DFT results

DFT (r2SCAN) gives CsPd₃PtTe₂ (space group Amm2) a computed band gap of 0.00 eV.
DFT (r2SCAN) gives ZnPtO2 (space group P42/mmc) a density of 9.79 g/cm³, an energy above competing phases of 98 meV/atom and a cohesive energy of 4.19 eV/atom.
DFT (r2SCAN) gives the (110) surface plane of NiGa₂ (space group Im3̄m) (spin-unpolarized) a surface energy of 1.18 J/m2.
DFT (r2SCAN) gives NbS (space group P-6m2) a net moment of 0.00 μB/atom.
r2SCAN+rVV10 predicts that ZnSc₂Se₄ (space group P6₃mc) has a shear modulus of 31 GPa and a Young's modulus of 81 GPa.
r2SCAN+rVV10 gives Nb3Mo3Te8 (space group R3) a largest atomic moment of 0.19 μB, a magnetisation of 0.00 T, a size of the spin polarisation at Fermi level of 0.00 % and a lead of parallel spins over the best other order of -5 meV per magnetic atom.
DFT (r2SCAN) predicts that the (100) surface of LiLa4Ni (space group F-43m) (no spin) has a surface energy of 0.78 J/m2.
r2SCAN+rVV10 predicts that the (001) surface of Sn(CN2)2 (space group Pbcn) has a surface energy of 0.71 J/m2.
r2SCAN+rVV10 gives Ag₄CuAl₂F₁₂ (space group P1̄) (remark: the magnetic order is undecided) a largest atomic moment of 0.79 μB, a magnetisation of 0.00 T and a lead of parallel spins over the best other order of 0.0 meV per magnetic atom.
DFT (r2SCAN) predicts that SrTa₂O₄ (space group Pmmn) has a shear modulus of 85 GPa and a Young's modulus of 219 GPa.
DFT (r2SCAN) predicts that Al₂TeS₄ (space group P4/mcc) (remark: the magnetic order is undecided) has a net moment of 0.10 μB/atom.
hybrid DFT (HSE06) predicts that Co₂Cr₃O₁₂ (space group P2₁3) has a computed band gap of 3.07 eV.
hybrid DFT (HSE06) gives KCuHfS₃ (space group Cmcm) a computed band gap of 1.69 eV. In the lab, it shows an optical gap of 1.7 eV (roughly, at an unstated temperature, by diffuse reflectance, on a powder).
r2SCAN+D4 predicts that HgV2O6 (space group C2/m) has a volume of 12.2 Å³/atom. When HgV2O6 (Pbca) is measured, the volume is 11.69 Å³/atom (293 K, diffraction).
DFT (r2SCAN) gives K₄IrO₅ (space group I4) an energy of formation of -1.34 eV/atom.
DFT (r2SCAN) gives vasilite (Pd₁₆S₇) a density of 8.72 g/cm³, a cohesive energy of 3.92 eV/atom and a states at Fermi level of 0.587 per eV per atom.